In experiments on Ge (P63/mmc), a = 3.986, c = 6.577 Å (nanostructure, synchrotron X-ray diffraction). In experiments on Ge (diamond cubic, Fd-3m), the density is 5.36 g/cm³. We ran GGA-PBE on lonsdaleite germanium and found that its lattice constant a is 4.055 Å, its lattice constant c is 6.689 Å, its density is 5.065 g/cm³, its mean distance to the nearest neighbour is 2.487 Å and its shortest distance between two atoms other than H is 2.487 Å.